Calculated properties

We ran DFT-r2SCAN on BaGe4O9 (P321) (+0.8% biaxial strain in the (11-20) plane) and found that its lattice parameter along the a axis is 11.70 Å, its c-axis length is 4.793 Å, its theoretical density is 5.051 g/cm³, its mean nearest-neighbour (NN) spacing is 1.834 Å, its minimum first-shell coordination distance d_min of Ge is 1.743 Å and its maximum distance from Ge to its first-shell neighbors is 1.908 Å. As measured, unstrained BaGe4O9 (P321) has a = 11.61, c = 4.74 Å (X-ray powder diffraction). As measured, unstrained BaGe4O9 (hexagonal) has a density of 5.09 g/cm³.

When MnCoPd2Ni8 (P-1) ((001) biaxial strain, ε = +1.6%) is calculated with DFT-r2SCAN, the lattice parameter along the a axis is 5.239 Å, the cell length b is 5.689 Å, the c-axis length is 5.706 Å, the theoretical density is 9.258 g/cm³, the mean nearest-neighbour (NN) spacing is 2.470 Å and the minimum first-shell coordination distance d_min of Pd is 2.517 Å.

We ran DFT-r2SCAN on Ta7Mo (P4/mmm) ((001) biaxial strain, ε = -1%) and found that its lattice parameter along the a axis is 4.595 Å, its c-axis length is 6.659 Å, its theoretical density is 16.09 g/cm³, its mean nearest-neighbour (NN) spacing is 2.826 Å, its minimum first-shell coordination distance d_min of Ta is 2.814 Å and its maximum distance from Ta to its first-shell neighbors is 3.411 Å.

When chrysene (C18H12) (2 GPa) is calculated with HSE06+D3, the lattice parameter along the a axis is 21.99 Å, the cell length b is 5.816 Å, the c-axis length is 7.983 Å, the theoretical density is 1.497 g/cm³, the mean nearest-neighbour (NN) spacing is 1.145 Å and the minimum first-shell coordination distance d_min of C is 1.077 Å. In the lab, C18H12 (C2/c) shows b = 6.205 Å (synchrotron powder X-ray diffraction, on the paper's own axes).

When V7Ru (I4/mmm) (-1.5% [001] uniaxial strain) is calculated with DFT-r2SCAN, the lattice parameter along the a axis is 4.228 Å, the c-axis length is 11.72 Å, the theoretical density is 7.255 g/cm³, the mean nearest-neighbour (NN) spacing is 2.547 Å, the minimum first-shell coordination distance d_min of V is 2.538 Å and the maximum distance from V to its first-shell neighbors is 2.992 Å.

We ran DFT-PBEsol on Co2GaGe (Fm-3m) and found that its lattice parameter along the a axis is 5.716 Å, its theoretical density is 9.254 g/cm³, its mean nearest-neighbour (NN) spacing is 2.475 Å, its minimum first-shell coordination distance d_min of Co is 2.475 Å and its maximum distance from Co to its first-shell neighbors is 2.475 Å.

We ran DFT-r2SCAN on B2 IrAl (Pm-3m) (+0.75% biaxial strain in the (111) plane) and found that its lattice parameter along the a axis is 3.004 Å, its theoretical density is 13.43 g/cm³, its mean nearest-neighbour (NN) spacing is 2.580 Å, its minimum first-shell coordination distance d_min of Al is 2.580 Å, its maximum distance from Al to its first-shell neighbors is 2.609 Å and its εzz (z normal to the (111) plane) is -0.506 %. Measurements on unstrained IrAl (Pm-3m) find a = 2.983 Å (powder). Measurements on unstrained IrAl (Pm-3m) find a density of 13.709 g/cm³ (X-ray).

When GeC (P63/mmc) (-1.2% uniaxial strain along [0001]) is calculated with r2SCAN+rVV10, the lattice parameter along the a axis is 3.215 Å, the theoretical density is 4.411 g/cm³, the mean nearest-neighbour (NN) spacing is 1.856 Å, the minimum first-shell coordination distance d_min of C is 1.856 Å, the maximum distance from C to its first-shell neighbors is 1.856 Å and the mean strain normal to the load axis is 0.002 %.

We ran DFT-r2SCAN on MgZrPd2 (Cmmm) and found that its lattice parameter along the a axis is 6.669 Å, its theoretical density is 7.897 g/cm³ and its mean nearest-neighbour (NN) spacing is 2.812 Å.

When VCr5 (Cmmm) is calculated with DFT-PBEsol, the lattice parameter along the a axis is 4.010 Å, the cell length b is 12.02 Å, the c-axis length is 2.835 Å, the theoretical density is 7.555 g/cm³ and the mean nearest-neighbour (NN) spacing is 2.435 Å.

We ran DFT-PBEsol on Mn3Al2B2 (Cmmm) (no spin) and found that its lattice parameter along the a axis is 2.873 Å, its cell length b is 16.71 Å, its c-axis length is 2.833 Å, its theoretical density is 5.870 g/cm³ and its mean nearest-neighbour (NN) spacing is 2.105 Å.

We ran DFT-r2SCAN on Sc3Se2S2 (C2/m) (+1% [010] uniaxial strain) and found that its lattice parameter along the a axis is 13.92 Å, its cell length b is 3.834 Å, its c-axis length is 6.561 Å, its theoretical density is 3.773 g/cm³, its mean nearest-neighbour (NN) spacing is 2.612 Å and its minimum first-shell coordination distance d_min of Sc is 2.556 Å.